Crystal; Symmetry; System; Functional; Remark; Result; observed
In2Ga2PAs3; R3m; neutral As vacancy (next to 4 Ga), 32-atom cell, from the pure elements; DFT (PBEsol); -; formation energy E_f 2.9 eV; -
vacancy-ordered double perovskite cesium hexachlorotungstate(IV); Fm3̄m; (111) slab, 18.3 Å film; DFT (r2SCAN); doubtful: it includes the strain energy of another functional's geometry; surface energy σ 0.1 J/m2; -
Ni2Al5; P63/mmc; -; DFT (r2SCAN); -; formation enthalpy -0.4 eV atom⁻¹; -
Si₃C₂Ge; I4̄m2; (100) slab, 8.2 Å film; revPBE+D3(BJ); -; average DOS within approximately ±0.2 eV of the Fermi level 0.180 states/eV per atom; -
YAl2InN4; Pmmm; -; DFT (r2SCAN); -; cell volume per atom 11 Å³/atom; -
Ag₃Cd; P6₃/mmc; (0001) slab, 9.6 Å film; DFT (PBEsol); -; surface energy σ 0.9 J/m2; -
CdFeBr₄; C2/m; sheet, 2 layers; rVV10; -; energy of cleavage 0.3 J/m2; -
Pt; Fm-3m; Cu substituting for Pt, 1 in 27; DFT (PBE); -; "length of lattice vector a 3.957 Å; average distance from the dopant site to its 12 nearest neighbors 2.765 Å; relative change in mean atomic volume -0.775 %"; -
tetragonal lead(II) tungstate; -; (001) slab, 11.6 Å film; HSE06@PBE; doubtful: the step to a band edge, which was taken from another method's bands, may not hold here; computed lowest direct bandgap 4.074 eV; bulk PbWO4 (I41/a): band gap 4.7 eV (thermoluminescence and photocurrent)
TaTiN₂; P6̄; -; DFT (PBEsol); -; "length of lattice vector a 5.112 Å; cell parameter along the c axis 5.674 Å"; -
NiCuAl; P3m1; -; rev-vdW-DF2; -; average DOS within approximately ±0.4 eV of the Fermi level 0.571 states/eV per atom; -
Hf₆C₅; C2/m; (110) slab, 4.7 Å film; DFT (r2SCAN); doubtful: it includes the strain energy of another functional's geometry; surface energy σ 3.0 J/m2; -
rock-salt BaO; Fm-3m; (001) surface, 14.0 Å film; DFT (PBE); -; computed lowest direct bandgap 2.152 eV; bulk BaO (NaCl type, Fm-3m): smallest direct gap 3.98 eV (single crystal, 2 K, direct gap at X point)
BiSbSeTe₂; P1; neutral Sb-on-Bi antisite defect (Sb_{Bi}) (next to 2 Se and 4 Te), 30-atom cell; DFT (PBEsol); -; "avg. 1NN radial relaxation around the defect (+ outward, − inward) -0.059 Å; maximum atomic displacement in the host lattice 0.101 Å"; -
Sr₂H₃I; P3̄m1; (112̄0) slab, 10.6 Å film; DFT (r2SCAN); -; VBM depth below vacuum 3.8 eV; -
BiSbCr₂O₆; R3; -; PBE+U; doubtful: it includes the strain energy of another functional's geometry; BiCrO₃–SbCrO₃ mixing energy (R32 endmembers as reference) -1.760 meV per atom; -
Cd₃Zn₃S₅Se; P3m1; Bi substituting for S (Bi_{S}) (site 3 of 5), 1 in 15; hybrid DFT (HSE06); -; "computed largest gap near E_F 0.910 eV; computed electronic gap between occupied and empty levels 0.000 eV"; -
SnSiC₂; R3m; (112̄0) slab, 10.0 Å film; DFT (PBE); -; surface energy σ 1.8 J/m2; -
GeSiO₄; Cmmm; (100) slab, 15.3 Å film; DFT (PBE); -; computed bandgap energy 2.5 eV; -
Sn₂Si₃CGe₄; Imm2; In substituting for Si (In_{Si}) (site 3 of 3), 1 in 9; DFT (LDA); doubtful: it includes the strain energy of another functional's geometry; energy of substitution 0.5 eV; -
Ga₃AlN₂P₂; Cm; -; DFT (PBEsol); -; cell volume per atom 15 Å³/atom; -
YCuAsP; P4/nmm; -; DFT (PBEsol); -; average DOS within approximately ±0.4 eV of the Fermi level 0.222 states/eV per atom; -
WMoTe₄; C2/m; -; HSE06@PBE; -; computed bandgap energy 1.2 eV; -
AlB3N4; -; sheet; DFT (PBE); -; "mean NN distance 1.501 Å; z_max − z_min of the atomic positions 0.000 Å; length of lattice vector a 5.361 Å; average distance d_avg from B to the 3 nearest atoms 1.496 Å; average distance d_avg from Al to the 3 nearest atoms 1.711 Å"; -